DFT results

When MgPt [P4/mmm] is calculated with HSEsol, the calculated band-gap energy is 0.0 eV. We ran r2SCAN meta-GGA on zinc gallate spinel (uniaxial strain ∥ [110]: +1.5%) and found that its lowest zone-center optical phonon frequency (negative if imaginary) is 129.7 cm⁻¹. We ran DFT (PBEsol) on ZnCu6Si [P-6m2] and found that its lowest zone-center optical phonon frequency (negative if imaginary) is 95.55 cm⁻¹, its e-ph resistivity at 300 K (I ∥ ab) is 7.878 uOhm cm, its c-axis ρ<sub>e</sub>-ph at 300 K is 4.812 uOhm cm, its EPC constant λ is 0.272 and its electron mean free path at 300 K is 15.06 nm. We ran DFT (PBEsol) on Ga5P3As2 [Cm] (at 1 GPa) and found that its volume is 21 Å^3/atom. We ran mBEEF on cubic CaZnAl<sub>4</sub> [F-43m] and found that its volume is 20 Å^3/atom. When trigonal Mg<sub>2</sub>Zn<sub>4</sub>S<sub>5</sub>Se [P3m1] is calculated with r2SCAN meta-GGA, the conduction-band effective mass is 0.20 mₑ. We ran DFT (PBEsol) on Ta2Ti3C2N3 [P-6m2] and found that its E<sub>f</sub> is -1.0 eV/atom. When rhombohedral MgZn<sub>4</sub>Se<sub>2</sub>Te<sub>3</sub> [R3m] (+2% strain along [1-100], no Poisson relaxation) is calculated with HSE06 hybrid DFT, the calculated band-gap energy is 1.5 eV. We ran DD-RSH-CAM on orthorhombic Mg<sub>3</sub>SSe<sub>2</sub> [Immm] (-1% (001) biaxial strain) and found that its calculated band-gap energy is 3.1 eV. We ran r2SCAN+D3(BJ)-ATM on tetragonal barium peroxide and found that its lowest zone-center optical phonon frequency (negative if imaginary) is 173.0 cm⁻¹, its direction-averaged optical dielectric constant is 3.367, its n<sub>∞</sub> (orientational average) is 1.835 and its optical birefringence (extraordinary minus ordinary) is 0.075. In the lab, it shows a refractive index of 1.85 (at 589 nm, greatest principal value). When tetragonal Sr<sub>2</sub>AlO<sub>4</sub> [I4/mmm] is calculated with DFT (PBEsol), the E<sub>f</sub> is -2.7 eV/atom. We ran GFN1-xTB (tight binding) on Ti [P6/mmm] (+1.2% uniaxial strain along [1-100]) and found that its volume is 18 Å^3/atom. In the lab, unstrained Ti (P63/mmc) shows a volume of 17.66 Å³/atom (diffraction). We ran SevenNet-0 (machine-learned potential) on tetragonal CaCu<sub>2</sub>SiS<sub>4</sub> [I-42m] (remark: without LO-TO splitting) and found that its top zone-centre optical mode is 467 cm⁻¹. We ran r2SCAN meta-GGA on rhombohedral SrPdBr<sub>6</sub> [R-3] and found that its mass per unit volume is 4.546 g/cm^3, its ⟨d<sub>NN</sub>⟩ is 2.571 Å, its a-axis length is 6.710 Å, its unit-cell parameter c is 18.93 Å and its mean first-shell distance at the Br site is 2.492 Å. We ran r2SCAN meta-GGA on tetragonal Cd<sub>5</sub>SSe<sub>2</sub>Te<sub>2</sub> [I4mm] and found that its calculated band-gap energy is 0.0 eV. We ran DFT (PBEsol) on CdHgZn2TeSe3 [Cm] and found that its G<sub>VRH</sub> is 19.18 GPa, its VRH Young's modulus is 51.43 GPa, its maximum zone-centre phonon frequency ω<sub>max</sub> of the modelled cell is 211.5 cm⁻¹, its mixing enthalpy with respect to Cm CdHgZn<sub>2</sub>Te<sub>4</sub> and Cm CdHgZn<sub>2</sub>Se<sub>4</sub> is 2.124 meV per atom, its ν<sub>VRH</sub> is 0.341 and its polycrystalline longitudinal elastic wave velocity v<sub>l</sub> is 3.552 km/s.